{"compound": "monoclinic MgCdZn2Te4", "space_group": "Pm", "method": "PBEsol", "theoretical widest DOS gap near the Fermi level E_F [eV]": 1.011, "theoretical electronic gap between occupied and empty levels [eV]": 1.011}
{"compound": "monoclinic Bi2Si2O7", "space_group": "C2/m", "system": "Sn-on-Si substitution, substituted fraction x = 1/6", "method": "WC", "theoretical widest DOS gap near the Fermi level E_F [eV]": 2.083, "theoretical electronic gap between occupied and empty levels [eV]": 2.083}
{"compound": "monoclinic YTa3N6", "space_group": "P2_1/m", "system": "P-on-N substitution (site 1 of 6), 4.17% P substitution", "method": "HSE06", "theoretical widest DOS gap near the Fermi level E_F [eV]": 1.028, "theoretical electronic gap between occupied and empty levels [eV]": 1.028}
{"compound": "monoclinic C2NH8Br", "space_group": "P2_1/m", "system": "Se-on-Br substitution, substituted fraction x = 1/4", "method": "DD-RSH-CAM", "remark": "doubtful", "theoretical widest DOS gap near the Fermi level E_F [eV]": 3.852}
{"compound": "orthorhombic iodine (I)", "space_group": "Cmcm", "method": "HSE06+D3(BJ)", "theoretical widest DOS gap near the Fermi level E_F [eV]": 2.029, "theoretical electronic gap between occupied and empty levels [eV]": 2.029, "experiment": "I (phase not stated): band gap 1.3 eV (approximate)"}
{"compound": "monoclinic Ga7PAs4Sb2", "space_group": "C2", "system": "neutral As-on-Sb antisite defect (site 2 of 2), 28-atom supercell", "method": "TASK", "theoretical widest DOS gap near the Fermi level E_F [eV]": 1.034, "theoretical electronic gap between occupied and empty levels [eV]": 1.034}
{"compound": "cubic ThFe4P12", "space_group": "Im-3", "method": "r²SCANh", "theoretical widest DOS gap near the Fermi level E_F [eV]": 1.170, "theoretical electronic gap between occupied and empty levels [eV]": 1.170}
{"compound": "Sn2S3Se", "system": "sheet", "method": "r2SCAN", "theoretical widest DOS gap near the Fermi level E_F [eV]": 1.602, "theoretical electronic gap between occupied and empty levels [eV]": 1.602}
{"compound": "zinc-blende gallium(III) phosphide", "system": "Bi-on-P substitution, substituted fraction x = 1/16", "method": "DSH+SOC", "theoretical widest DOS gap near the Fermi level E_F [eV]": 1.710, "theoretical electronic gap between occupied and empty levels [eV]": 1.710, "experiment": "undoped GaP (F-43m): band gap 2.26 eV (300 K)"}
{"compound": "monoclinic In2GaBP4", "space_group": "Pm", "system": "neutral Ga-on-In antisite defect (site 1 of 2), 32-atom supercell", "method": "r²SCANh", "theoretical widest DOS gap near the Fermi level E_F [eV]": 1.073, "theoretical electronic gap between occupied and empty levels [eV]": 1.073}
{"compound": "tetragonal InAlPAs", "space_group": "P-4m2", "system": "C-on-P substitution, substituted fraction x = 1/8", "method": "HSE06", "theoretical widest DOS gap near the Fermi level E_F [eV]": 1.701, "theoretical electronic gap between occupied and empty levels [eV]": 0.000}
{"compound": "Li2HfTeO6", "space_group": "R3", "method": "optB88-vdW", "theoretical widest DOS gap near the Fermi level E_F [eV]": 3.421, "theoretical electronic gap between occupied and empty levels [eV]": 3.421, "experiment": "band gap 3.98 eV (powder)"}
{"compound": "Rb2AsP2", "space_group": "Fmmm", "system": "neutral As vacancy, 30-atom cell", "method": "PBE0", "theoretical widest DOS gap near the Fermi level E_F [eV]": 1.202, "theoretical electronic gap between occupied and empty levels [eV]": 1.202, "net spin magnetization integrated over the cell [μB]": 1, "largest on-site spin moment [μB]": 0.147}
{"compound": "trigonal Mg3Nb6O11", "space_group": "P-3m1", "system": "Rh-on-Mg substitution (4-fold site), substituted fraction x = 1/6", "method": "r²SCANh", "remark": "doubtful: a missing or small moment may come from starting with too little spin, or none", "theoretical widest DOS gap near the Fermi level E_F [eV]": 1.036, "theoretical electronic gap between occupied and empty levels [eV]": 1.036, "net spin magnetization integrated over the cell [μB]": 3, "largest on-site spin moment [μB]": 2.182}
{"compound": "RbBaRhF6", "space_group": "F-43m", "method": "SOGGA11", "theoretical widest DOS gap near the Fermi level E_F [eV]": 1.957, "theoretical electronic gap between occupied and empty levels [eV]": 1.957}
{"compound": "Sc3VO7", "space_group": "C2221", "system": "Zr substituting for V, 1 in 4", "method": "HSE06", "theoretical widest DOS gap near the Fermi level E_F [eV]": 2.951, "theoretical electronic gap between occupied and empty levels [eV]": 0.000}